First-principles data

P₂Se₆Sr in No. 1 | r2SCAN | mass density 3.76 g/cc | energy above the convex hull of competing phases 32 meV/atom | cohesive energy (E_coh) 3.26 eV per atom
BiO₂Se in No. 2 | r2SCAN+rVV10 | volume per atom 18.0 Å³/atom
BCoO₅Ru in No. 14 | r2SCAN+U | largest local moment 2.56 μ_B | net magnetization 0.00 T | lowest energy among non-FM spin configurations, referenced to FM -106 meV per magnetic atom
CW₉ in No. 38 | r2SCAN | volume per atom 14.8 Å³/atom
ringwoodite (magnesium orthosilicate) | HSEsol | theoretical direct gap Eg^dir 7.12 eV | mass density 3.63 g/cc | energy above the convex hull of competing phases 51 meV/atom; vs lab value: density 3.559 g/cm³ (γ, ringwoodite, spinel, 298 K); Mg2SiO4 (forsterite, Pnma): band gap 8.7 eV (300 K, normal-incidence specular reflectance)
Mg₃O₅Sr₂ in No. 12 | r2SCAN | volume per atom 12.8 Å³/atom
ScTe₄TiTl₂ in No. 10, double counting: fixed, kelvin: 600 | PBEsol+DMFT at 600 K with a fixed double counting | spectral weight on magnetic ions normalised to the total at the poorer edge of the DMFT energy gap, assigned 0 if there is no gap or a broad band sets it 0.00 %
AgMoSi₂ in No. 129, nonmagnetic calculation | r2SCAN | mass density 7.40 g/cc | cohesive energy (E_coh) 4.68 eV per atom | DOS at EF 0.286 per eV per atom
B₂Be₁₅Fe₂ in No. 166 | r2SCAN | formation energy per atom -0.07 eV per atom
C₅Mn₂SiTi₄ in No. 194 | r2SCAN | net magnetization 0.00 μ_B/atom
AlB₂IrRh₄Sc₂ in No. 127 | r2SCAN | theoretical band-gap energy 0.00 eV
Si₃V₂Zn in No. 123 | r2SCAN | largest local moment 0.74 μ_B | net magnetization 0.00 T | Fermi-level spin polarization magnitude 0.00 % | lowest energy among non-FM spin configurations, referenced to FM -21 meV per magnetic atom
Ag₂Mg₃ in No. 139, nonmagnetic calculation | r2SCAN | theoretical band-gap energy 0.00 eV
LiFe3Mo2O8 in C2/m | r2SCAN+U | magnetization allowing for noncollinear spins 0.16 T | resultant moment per magnetic site with spin orientations relaxed 0.43 μ_B
NbO₅V in No. 8 | r2SCAN | formation energy per atom -2.65 eV per atom
NiTeO3 in R-3 | r2SCAN+rVV10 | largest local moment 1.62 μ_B | net magnetization 0.00 T | lowest energy among non-FM spin configurations, referenced to FM -18 meV per magnetic atom; vs lab value: NiTeO3 (Pnma): ordered moment 1.88 μB (for Ni, along b, 2.5 K, neutron powder diffraction)
CrSn3P4 in P-1 | r2SCAN+rVV10 (remark: the magnetic order is undecided) | net magnetization 0.00 μ_B/atom
As₃AuTh₄ in No. 139 | HSE06 | theoretical band-gap energy 0.00 eV
Al₄BeFe₂Rh₃ in No. 123, double counting: fixed, bands: pbesol, kelvin: 600 | PBEsol+DMFT at 600 K with a fixed double counting | spectral weight on magnetic ions normalised to the total at the poorer edge of the DMFT energy gap, assigned 0 if there is no gap or a broad band sets it 0.00 %
Mn₃SSe₂ in No. 63 | r2SCAN+rVV10 | largest local moment 4.27 μ_B | net magnetization 0.00 T | lowest energy among non-FM spin configurations, referenced to FM -205 meV per magnetic atom
ZnFe2S4 in Pc, transition: Curie | HSE06 fit to orders | mean-field Curie temperature from HSE06 energy mapping 1493 K | Curie–Weiss temperature ΘCW from a spin-model fit to HSE06 energies of magnetic orders -1684 K | magnon band width W_mag (HSE06 fit to spin configurations) 164 meV
GeNi₃O₅ in No. 4 | r2SCAN+U | mass density 5.40 g/cc | energy above the convex hull of competing phases 167 meV/atom
Ac₂CoN₂ in No. 139, (001) surface plane | PBEsol | surface energy γ 1.22 J m⁻²
iron antimonate (FeSbO₄) in No. 30 | r2SCAN+U | largest local moment 3.98 μ_B | net magnetization 0.00 T | lowest energy among non-FM spin configurations, referenced to FM -82 meV per magnetic atom